hexagonal MnCoGe [P63/mmc], +0.8% biaxial strain in the (0001) plane / PBE / density of states within about 0.2 eV of the Fermi level: 0.758 states/eV per atom / spin polarisation near the Fermi level: -8.55 % / largest spin moment on one atom: 2.741 μB / energy relative to the unstrained cell: 1.904 meV/atom / mean in-plane stress, positive in tension: 3.175 GPa; vs measured: MnCoGe (hexagonal Ni2In-type, P63/mmc): ordered moment = 2.4 μB (for Mn, NMR)
AlCeCu3Ga [P2/m], (010) plane strained biaxially by -1.2% / LDA (remark: doubtful) / density of states within about 0.2 eV of the Fermi level: 0.947 states/eV per atom
Au2In [P63/mmc] / RPBE / density of states within about 0.2 eV of the Fermi level: 0.238 states/eV per atom
BaHgPb [C2/m], (001) plane strained biaxially by +4.5% / PBE (remark: doubtful) / density of states within about 0.2 eV of the Fermi level: 0.298 states/eV per atom
ordered Sn0.125Ge0.625Si0.25 [R3m], (0001) plane strained biaxially by +1.5% / r²SCAN / density of states within about 0.2 eV of the Fermi level: 0.025 states/eV per atom
NbSi4Ti [F222], (001) plane strained biaxially by -2.25% / PBE / density of states within about 0.2 eV of the Fermi level: 0.267 states/eV per atom
ClPRb4 [P-6m2], lattice parameters set to Cs4PCl values / PBEsol (remark: doubtful) / density of states within about 0.2 eV of the Fermi level: 0.070 states/eV per atom
Ge2Si4W3 [Cm], at a pressure of 8 GPa / r²SCAN / density of states within about 0.2 eV of the Fermi level: 0.080 states/eV per atom